Simulation summary

r2SCAN+SOC run on L12-ordered Au3Cu, Pd on the Cu site (PdCu), 25% Pd substitution finished: N(E) within ~0.4 eV of EF = 0.298 states/eV per atom
r²SCAN run on BeV2O6 (C2), neutral Be self-interstitial (Be_i), 36-atom supercell (remark: doubtful: differences from other cells or methods may come from unequal k-meshes, smearings or other settings) finished: highest spin magnetic moment among all atomic sites = 0.741 Bohr magnetons
r2SCAN+SOC run on yttrium hypocarbide(001) surface (Fd-3m), 7.7 Å thick layer finished: workfunction = 2.77 eV; vs expt.: Y2C (R-3m): work function 2.9 eV (polycrystal, photoelectron spectroscopy)
r²SCAN run on anti-rutile dititanium nitride(110) surface, 13.9 Å thick layer finished: N(E) within ~0.2 eV of EF = 0.663 states/eV per atom
PET-OMat-S (machine-learned potential) run on Ba2CN2Br2 (C2/m) finished: GH = 10.64 GPa, isotropic Young's modulus in the Voigt–Reuss–Hill (VRH) scheme = 28.58 GPa, ν_VRH = 0.343, vL (polycrystal) = 3.308 km/s, transverse sound velocity vt of the polycrystalline aggregate = 1.619 km/s, Debye temperature ΘD from the average sound velocity = 178.9 K
HSE run on Mo3Ni (Pm-3n) finished: N(E) within ~0.4 eV of EF = 0.772 states/eV per atom
r²SCAN run on Ca2PtAu(010) surface (P21/m), 4.4 Å thick layer finished: surface energy γ = 0.91 J/m^2
r2SCAN+rVV10 run on Hf2TiC3 (P-3m1) finished: N(E) within ~0.4 eV of EF = 0.139 states/eV per atom
HSE run on CaAg2Sn2 (Fmmm) finished: volume = 24.7 Å^3/atom
SOGGA run on Ag2MnGeTe4 (I-42m) finished: N(E) within ~0.4 eV of EF = 0.335 states/eV per atom, spin polarisation near the Fermi level = 13.28 %, highest spin magnetic moment among all atomic sites = 3.879 Bohr magnetons
r²SCAN run on VNi(110) surface (P4/mmm), 7.0 Å thick layer finished: surface energy γ = 2.94 J/m^2
HSE run on rocksalt yttrium(III) nitride (Fm-3m), Cr on the Y site (CrY), 1/16 substitution finished: energy of substitution = 3.60 eV
r2SCAN+SOC run on Mg3Y3AuCu2(10-10) surface (P-62m), 12.8 Å thick layer (remark: doubtful: it includes the strain energy of another functional's geometry) finished: surface energy γ = 1.26 J/m^2
TM run on SrInP(100) surface (P4/nmm), 8.6 Å thick layer finished: N(E) within ~0.2 eV of EF = 0.336 states/eV per atom
SOGGA run on TaNb2VN4 (P3m1), neutral vacancy on the Nb sublattice (v_Nb) (site 2 of 2), 32-atom supercell, referenced to the pure elements (remark: doubtful: it includes the strain energy of another functional's geometry) finished: formation enthalpy = 4.37 eV
MACE-MPA-0 (machine-learned potential) run on Cu2B2S3Se (C2), P on the S site (PS) (site 2 of 2), 1/12 substitution finished: energy of substitution = 0.75 eV